## As2S2Se (No. 160)
DFT-LDA results
hole eff. mass (directional harmonic avg.): 0.337 mₑ

## zircon-type lanthanum vanadate, +1% uniaxial strain along [001]
SCAN0 results
calculated lowest direct band-gap energy E_dir: 5.592 eV

## Zn4KP3 (No. 166)
DFT (PBEsol) results
mean atomic volume: 19.4 Å³/atom
observed: volume 20.19 Å³/atom (200 K, diffraction)

## alpha-PbO2-type titanium dioxide
DFT (r2SCAN) results
remark: doubtful: two programs disagree under PBEsol
mean atomic volume: 10.2 Å³/atom
observed: TiO2 (P42/mnm): volume 10.40 Å³/atom (diffraction)

## IrRbSe2 (No. 166)
RS-DDH results
calculated lowest direct band-gap energy E_dir: 1.846 eV

## CsKAsH (P3m1)
rSCAN results
remark: doubtful: it includes the strain energy of another functional's geometry
formation enthalpy: -0.40 eV atom⁻¹

## Hf2ZrNbN4 (P-6m2)
PET-MAD-S 1.6 (machine-learned potential) results
K0: 231 GPa

## Rb3PTe4 (No. 217)
HLE17 results
hole eff. mass (directional harmonic avg.): 1.493 mₑ